tetragonal Sr2GaNbO6 [I4/m]
functional: G0W0 from r2SCAN
smallest vertical quasi-particle gap at the G₀W₀ level with an r²SCAN reference: 5.46 eV
difference between the direct and fundamental band gaps (G0W0 from r2SCAN): 0.00 eV
experiment: band gap = 3.8 eV (powder, diffuse reflectance)

cubic MgIrGa3 [Pm-3m], H_{i} defect
functional: r²SCAN
single-atom hydrogen binding energy in the host: 0.13 eV
volume occupied by a single inserted H atom: 15.6 Å^3
change in total magnetic moment of the cell on adding one H atom: 0.00 μ_B

Si: the Si(001) surface with 1 Si and 4 H added, structure 84ac94
functional: r²SCAN
total energy change from the initial state: -0.30 eV

Be2Al3As3I4 [C2221]
functional: HSE06+D3
calculated smallest direct band-gap energy Eg,dir: 2.55 eV
mass density: 4.43 g cm⁻³
decomposition energy ΔEd (compound minus competing phases): 28 meV per atom

CsY3Te4 [R-3m]
functional: PBE
calculated band-gap energy: 0.0 eV

tetragonal AcZnSi [I4_1md]
functional: r²SCAN
mass density: 7.25 g cm⁻³
cohesive energy: 3.85 eV per atom
total DOS at the Fermi energy: 0.512 per eV per atom

tetragonal ErCuSb2 [P4/nmm]
functional: r²SCAN
remark: 4f moments left out
total magnetic moment per atom: 0.0 Bohr magnetons per atom

SnCO3 [R-3c]
functional: HSE06
calculated smallest direct band-gap energy Eg,dir: 4.27 eV